Calculated properties

Within DFT-LDA, Cs3NaS2 (cesium sodium sulfide) [P-4m2, #115] is found to have a volume of 37.0 Å^3/atom. Within r2SCAN meta-GGA, the Nb-In compound Nb5In [P4/mmm, #123] is found to have a volume of 18.6 Å^3/atom. Within HSE06 hybrid DFT, Na2PdH6 (sodium palladium hydride) [Fm-3m, #225] is found to have a volume of 10.8 Å^3/atom. Within r²SCAN+SOC, SrRuP [P4/nmm] is found to have a volume of 24.4 Å^3/atom. Within HSE06+D3, PdSnS4 [P2/m] is found to have a volume of 20.8 Å^3/atom. Within HSE06 hybrid DFT, YIr3B2 (yttrium iridium boride) [P6/mmm, #191] is found to have a volume of 13.2 Å^3/atom. In the lab, YIr3B2 (C2/m) shows a volume of 13.18 Å³/atom (diffraction). Within DFT (PBEsol), CdZnPb2As4 [I-4] is found to have a volume of 27.9 Å^3/atom. HfZrVTe6 (hafnium zirconium vanadium telluride) [R3, #146] was studied in rVV10, where its volume equals 29.8 Å^3/atom. Within HSE06 hybrid DFT, Zn5In2Te8 (zinc indium telluride) [I-4m2, #119] is found to have a volume of 31.6 Å^3/atom. Within DFT (PBEsol), the Pd-Au-Bi compound Pd5AuBi2 [I4/mmm, #139] is found to have a volume of 17.3 Å^3/atom. Within PET-OMAD-S (machine-learned potential), Sc2MoO6 (scandium molybdenum oxide) [I-42m, #121] is found to have a volume of 12.0 Å^3/atom. Cu3NiSe4 (copper nickel selenide) [P-43m, #215] was studied in HSE06 hybrid DFT, where its volume equals 22.1 Å^3/atom.